First-principles data

With PBEsol, we obtain for Cr3GaC2 (P63/mmc) (+1% [11-20] uniaxial strain, lateral dimensions fixed) a theoretical bandgap energy of 0.00 eV. Calculations on Ir4CuAuZn6 (P2/m) with PET-MAD-S 1.6 (machine-learned potential) yield an atomic volume of 13.6 A^3/atom. Calculations on CrGa12 (Im-3) with r2SCAN (remark: doubtful) yield a min. optical phonon freq. at Γ (imag. as negative) of 35.50 1/cm. Calculations on C4H8N3O4As (P1) (pressurized to 1 GPa) with HSE06+D3(BJ) (remark: doubtful) yield an effective mass of electrons of 3.98 mₑ. With PBEsol, we obtain for Cd4Mn6TeS3Se6 (Pm) (moments aligned ferromagnetically) a largest local magnetic moment (spin contribution) of 4.111 μB. Calculations on ordered Mg0.5Cd0.5S (Cm) with HSE06 yield a theoretical bandgap energy of 3.17 eV. Calculations on Co3Pd5 (P4/mmm) (-1.5% isotropic strain within the (001) plane) with PBEsol yield a net spin moment of 0.92 μB per atom. With HSE06, we obtain for Sr2TaNO3 (Immm) (+3% biaxial strain in the (001) plane, other dimensions held) a theoretical bandgap energy of 1.83 eV. Calculations on dimolybdenum phosphide (Mo2P) (I4/mcm) with PET-OMAD-S (machine-learned potential) yield an enthalpy of formation of -0.46 eV/atom. Calculations on Ga2Se3 (P61) (+0.5% biaxial strain in the (10-10) plane) with HSE06 yield an atomic volume of 25.7 A^3/atom. As measured, unstrained Ga2Se3 (Cc) has a volume of 24.56 Å³/atom (diffraction). Calculations on Cu2InGaTe4 (Amm2) with B1WC yield a theoretical bandgap energy of 0.59 eV. Measurements on Cu2InGaTe4 (alloy, I-42d) find a band gap of 1.27 eV (film, optical absorption). With HSE06, we obtain for Pb5SnSe6 (P-3m1) (+2% isotropic strain within the (11-20) plane) a lattice parameter along the a axis of 4.392 Å, a cell parameter along the c axis of 21.72 Å, a theoretical density of 7.583 g/cm3, an average nearest-neighbour interatomic distance of 3.074 Å, a shortest bond length from Sn to its first coordination sphere of 3.032 Å and a longest Sn bond length in the first coordination shell of 3.089 Å. Calculations on Pb4Sn2STe5 (P3m1) with r2SCAN yield a min. optical phonon freq. at Γ (imag. as negative) of -26.95 1/cm. With r2SCAN, we obtain for Cr2CdC (R3m) (fixed Cr2AlC cell) a bulk elastic modulus of 288 GPa. With HSE06, we obtain for 8H-carborundum (P63mc) (-2.4% biaxial strain in (11-20), no Poisson relaxation) an average nearest-neighbour interatomic distance of 1.846 Å, a shortest bond length from C to its first coordination sphere of 1.845 Å and a longest C bond length in the first coordination shell of 1.859 Å. Calculations on barium vanadium trisulfide (BaVS3) (Pm-3m) with r2SCAN yield an enthalpy of formation of -1.52 eV/atom.